Computed values

alpha-lithium nitride by r2SCAN+D3 → volume 11 Å³ per atom [experiment: volume 11.36 Å³/atom (diffraction)]